Within PET-MAD-S 1.6 (machine-learned potential), ordered CaMgTa0.5Nb0.5N3 in P1 (2/2 superlattice) is found to have a volume of 14 Å³ per atom.
MgFePd2 in Pmmm was studied in PET-OMat-S (machine-learned potential) (remark: not the ground state), where its volume equals 15 Å³ per atom.
zinc-blende ZnS was studied in Stillinger-Weber (force field), where its volume equals 20 Å³ per atom. In the lab, it shows a volume of 19.09 Å³/atom (diffraction).
MgAgHf2Zr2Pd2 in P4mm (2 + 2 superlattice) was studied in PBEsol, where its volume equals 19 Å³ per atom.
Within GFN1-xTB (tight binding), zinc-blende Si0.5Ge0.5 is found to have a volume of 23 Å³ per atom.
Within PBEsol, Mg3Cd3SeSTe4 in Cm (2 + 2 superlattice) is found to have a volume of 30 Å³ per atom.
aluminum diboride in P6/mmm was studied in CHGNet 0.3.0 (machine-learned potential), where its volume equals 9 Å³ per atom.
Li2AgAuP4 in P1 (2/2 superlattice) was studied in MACE-MPA-0 (machine-learned potential), where its volume equals 18 Å³ per atom.
Within SevenNet-0 (machine-learned potential), A15 V3Au in Pm-3n is found to have a volume of 15 Å³ per atom. In the lab, V3Au (Pm-3m) shows a volume of 15.57 Å³/atom (diffraction).
Within LDA, ordered Zr0.5Ti0.5SeS in P21/m (2/2 superlattice) is found to have a volume of 21 Å³ per atom.
TaTiCo2Pt2Al2 in P2/m (2 + 2 superlattice) was studied in EAM (force field), where its volume equals 15 Å³ per atom.
CsBaSb in P63/mmc was studied in vdW-DF-C09, where its volume equals 40 Å³ per atom.
Ge2SnPbC2 in Pmm2 (2/2 superlattice) was studied in MACE-MPA-0 (machine-learned potential) (remark: doubtful: the cells may differ in a second way, such as a distortion that only some of them made, so their differences needn't come from the stated change), where its volume equals 19 Å³ per atom.
Within PET-OMAD-S (machine-learned potential), ordered MgCd2Al0.5Ga0.5 in C2/m (2/2 superlattice) is found to have a volume of 20 Å³ per atom.
AgPO2 in Pm was studied in MACE-MPA-0+D3(BJ) (machine-learned potential) (remark: doubtful: it relaxed to a cell whose proportions differ from the given one's by over 8%), where its volume equals 15 Å³ per atom.
TiWSi2O8 in Imm2 (1/1 superlattice) was studied in r2SCAN, where its volume equals 9 Å³ per atom.
CrGeO2 in R-3m was studied in PET-OMat-S (machine-learned potential), where its volume equals 12 Å³ per atom.
YAgGe in P63/mmc was studied in r2SCAN+SOC, where its volume equals 21 Å³ per atom.
Within MACE-MPA-0+D3(BJ) (machine-learned potential), CsGdSeS in P2/c (2/2 superlattice) is found to have a volume of 31 Å³ per atom.
RbAlP in C2/m was studied in PBEsol, where its volume equals 25 Å³ per atom.
MoPdPt in Cmmm (1 + 1 superlattice) was studied in SevenNet-l3i5 (machine-learned potential), where its volume equals 15 Å³ per atom.
beta-V2N in P-31m was studied in r2SCAN, where its volume equals 10 Å³ per atom.
Within rev-vdW-DF2, TiSeS in R3m (2/2 superlattice) is found to have a volume of 20 Å³ per atom.
Within MACE-MPA-0 (machine-learned potential), Pt2Co3Cu3 in R-3m (2/2 superlattice) is found to have a volume of 13 Å³ per atom.